First-principles data

ZnB4In [Pmmm, orthorhombic] was studied in optB88-vdW, where its formation energy per atom equals 0.4 eV atom⁻¹.
Ti7V [P-6m2, hexagonal] (+2% biaxial strain in the (0001) plane) was studied in MACE-MPA-0 (machine-learned potential), where its cell volume per atom equals 17 Å³ per atom.
Mo3ReS8 [Pmm2, orthorhombic] (-1% uniaxial strain along [100]) was studied in PBE+D3(BJ), where its cell volume per atom equals 17 Å³ per atom.
Within DFT-PBEsol, Cu3TaSe2S2 [Cmm2] (+2% biaxial strain in the (001) plane, other dimensions held) is found to have an energy relative to the unstrained structure of 5.070 meV per atom and a direction-averaged in-plane stress σ_ip (positive for tension) of 2.019 GPa.
KCu2TaSe4 [Ama2, orthorhombic] was studied in WC, where its calculated VBM–CBM gap equals 1.7 eV.
Within DFT-PBE, ilmenite-type lithium niobate [R-3, rhombohedral] is found to have a relative energy vs. the R-3c polymorph of -9.46 meV per atom.
Within PBE+D3(BJ), WS2 (tungsten disulfide) [P63/mmc, hexagonal] (+4.5% biaxial strain in the (0001) plane, other dimensions held) (remark: without LO-TO splitting) is found to have a highest optical phonon frequency at Γ of 413 1/cm. As measured, unstrained WS2 (P63/mmc) has a highest zone-centre phonon of 438.3 cm⁻¹ (powder, 300 K, infrared reflectance).
RbLaVO4 [P4/nmm, tetragonal] was studied in PBE+U, where its cell length a equals 3.974 Å and its lattice constant c equals 13.42 Å.
Zn2PBr [R-3m, rhombohedral] was studied in DFT-PBE, where its cell volume per atom equals 20 Å³ per atom.
AgAuCl2 [R-3m, rhombohedral] was studied in PET-MAD-S 1.6 (machine-learned potential) (remark: without LO-TO splitting), where its highest optical phonon frequency at Γ equals 192 1/cm.
Within DFT-PBE, CsCuCl2 [Cmcm] is found to have an effective mass of electrons of 0.36 m0.
Ag4HfSe2S2 [P-421m, tetragonal] was studied in SevenNet-0 (machine-learned potential), where its polycrystalline shear modulus in the Voigt-Reuss-Hill approximation equals 9.09 GPa, its E_VRH equals 25.25 GPa, its elastic constant C11 equals 64.04 GPa, its elastic constant C12 equals 32.80 GPa, its elastic constant C13 equals 29.27 GPa and its elastic constant C33 equals 42.47 GPa.
Within DFT-PBE, BiSmCuO4 [I4mm, tetragonal] (+2.4% uniaxial strain along [100], other dimensions held) is found to have a net magnetic moment μ of 0.7 Bohr magnetons per atom.
Within DFT-PBEsol, In3NP2 [P3m1, trigonal] (remark: doubtful) is found to have an elastic constant C44 of 27.55 GPa, a Poisson's ratio ν_H in the Hill approximation of 0.350, a calculated Vickers hardness (empirical relation) of 3.881 GPa, a longitudinal wave speed c_L in a polycrystal of 4.578 km s⁻¹, a polycrystalline transverse sound velocity of 2.200 km s⁻¹ and a Debye temperature from elastic constants of 263.2 K.
RuCo4Si10 [I4/mmm, tetragonal] was studied in PET-OMat-S (machine-learned potential), where its lowest Γ-point phonon frequency excluding acoustic modes (imaginary reported as negative) equals 88.19 1/cm.
Within RPBE, PtTi2 [Immm] is found to have a mean density of states in a window of roughly ±0.4 eV centred on E_F of 1.482 states/eV per atom.